Simulation summary

[PET-MAD-S 1.6 (machine-learned potential)] NaCl-type lanthanum monosulfide: volume = 26 Å^3/atom [measured: volume 25.08 Å³/atom (diffraction)]
[GGA-PBE] body-centered cubic tantalum metal, indium substitutional (In_Ta), site fraction 1/32: substitutional energy = 0.5 eV
[GGA-PBE] LaGd₃O₆ (lanthanum gadolinium oxide) (#6): calculated largest gap near E_F = 3.020 eV, calculated E_LUMO − E_HOMO = 3.020 eV
[GGA-PBE] Cu₂InGaO₄ (copper indium gallium oxide) (#164) (remark: without LO-TO splitting): ω_max(Γ) = 692 cm-1
[r²SCAN] intermetallic Ta₂V₃Mn (#166), neutral vanadium monovacancy (v_V), 24-atom simulation cell: electronic density of states near the Fermi level (within about 0.4 eV) = 0.756 states/eV per atom
[HSE06@PBE] InAlTe₂ (indium aluminum telluride) (#187): calculated VBM–CBM gap = 1.0 eV
[r²SCAN] cobalt triantimonide (#204), platinum substitutional on cobalt (Pt_Co), site fraction 1/8: unit cell dimension a = 9.116 Å, average distance from the dopant site to its 6 nearest neighbors = 2.651 Å, relative change in mean atomic volume = 2.130 %
[WC] Hf3ZrNb4N8 (P-6m2), O substituting for N (next to 3 Hf and 3 Nb), 1 in 16: electronic density of states near the Fermi level (within about 0.4 eV) = 0.354 states/eV per atom
[r²SCAN] Sb4SeTe5 (C2/m), (010) surface, 4.2 Å film (remark: doubtful: it includes the strain energy of another functional's geometry): E_surf = 0.1 J/m2
[HSE] As2Te3, sheet: calculated largest gap near E_F = 0.954 eV, calculated E_LUMO − E_HOMO = 0.954 eV
[GGA-PBE] PbGe₃SeSTe₂ (#6), bromine substitutional on selenium (Br_Se), site fraction 1/4: unit cell dimension a = 6.151 Å, cell parameter along the b axis = 4.178 Å, cell length c = 8.631 Å, average distance from the dopant site to its 6 nearest neighbors = 3.147 Å, relative change in mean atomic volume = 0.974 %
[GGA-PBE] Be₂Cd₂Se₃Te (#25): formation energy from the elements = -0.5 eV atom⁻¹
[PBEsol+D3(BJ)] zincblende aluminum arsenide (#216), neutral aluminum monovacancy (V_Al), supercell size: 32 atoms, chemical potential limit: As-rich (remark: doubtful: it includes the strain energy of another functional's geometry): ΔE_f = 3.7 eV
[GGA-PBE] Mg₅ZnO₆ (magnesium zinc oxide) (#157), (101̄0) facet, 9.9 Å thin film: E_surf = 1.3 J/m2
[HSE06@PBE] GaAl2AsSb2 (P3m1): calculated VBM–CBM gap = 0.8 eV
[GGA-PBEsol] Ce2NiSi3 (P-6m2): volume = 18 Å^3/atom